First-principles data

Formula & Symmetry & Case & Functional & Remark & Result & observed \\
\hline
tetragonal V2CoNiSi2 & #115 & under biaxial strain of +1% in the (001) plane & MACE-MPA-0 (machine-learned potential) & - & cell volume per atom 13.8 Å³/atom & - \\
rhombohedral SrAsH & #160 & under biaxial strain of +0.75% in the (0001) plane & HSE06 hybrid DFT & - & unit-cell edge length a 4.805 Å; c-axis lattice parameter 10.16 Å; calculated density 4.011 g/cm^3; average nearest-neighbor distance 1.956 Å; shortest center-to-vertex distance in the As coordination polyhedron 1.544 Å; first-shell As bond distance (max.) 1.544 Å & - \\
Hf8Zn & I4/mmm & at 1 GPa & r2SCAN meta-GGA & - & unit-cell edge length a 9.393 Å; c-axis lattice parameter 4.303 Å; calculated density 13.06 g/cm^3; average nearest-neighbor distance 3.083 Å; shortest center-to-vertex distance in the Zn coordination polyhedron 3.079 Å; first-shell Zn bond distance (max.) 3.129 Å & - \\
CoPd5 & Amm2 & - & PET-OMat-S (machine-learned potential) & - & cell volume per atom 14.8 Å³/atom & - \\
orthorhombic BaAu2HfSe4 & #23 & - & SCAN & - & calculated direct gap Eg,dir 1.852 eV & - \\
L10 PtFe & P4/mmm & +1.6% biaxial strain in the (001) plane & DFT (PBEsol) & not the ground state & unit-cell edge length a 2.746 Å; c-axis lattice parameter 3.590 Å; calculated density 15.39 g/cm^3; average nearest-neighbor distance 2.644 Å; shortest center-to-vertex distance in the Fe coordination polyhedron 2.644 Å; first-shell Fe bond distance (max.) 2.746 Å & unstrained PtFe (ordered PtFe, P4/mmm): a = 2.719, c = 3.722 Å (small tetragonal cell); unstrained PtFe (tetraferroplatinum, tetragonal, P4/mmm): density = 15.16 g/cm³ \\
Ir (iridium) & - & - & GFN1-xTB (tight binding) & - & cell volume per atom 15.3 Å³/atom & volume = 14.15 Å³/atom (diffraction) \\
hexagonal FePdS2 & #187 & -1% strain applied along the [0001] axis & r2SCAN meta-GGA & doubtful & mL (most magnetic element) 0.033 μ_B; E_strained − E_unstrained 1.734 meV/atom; longitudinal stress in uniaxial tension (+) or compression (−) -3.744 GPa & - \\
Mg5Ag6In & Immm & - & DFT-LDA & - & electronic DOS in a window of about ±0.4 eV centered on the Fermi energy 0.268 states/eV per atom & - \\
CuIr7 & Fm-3m & -3% biaxial strain in the (001) plane, other dimensions held & r2SCAN meta-GGA & doubtful: the average over energy may be far from the value at the Fermi level itself, and can even change the other way & electronic DOS in a window of about ±0.2 eV centered on the Fermi energy 1.148 states/eV per atom & - \\
cubic CaO (quicklime) & #221 & - & SCAN+rVV10 & - & CBM effective mass 0.61 m₀ & CaO (phase not stated): electron mass = 0.68 m_e (700 to 800 K, polaron, Hall mobility) \\
orthorhombic Rb2PtBrCl2I & #38 & - & DFT (PBEsol) & - & calculated VBM–CBM gap 1.38 eV & - \\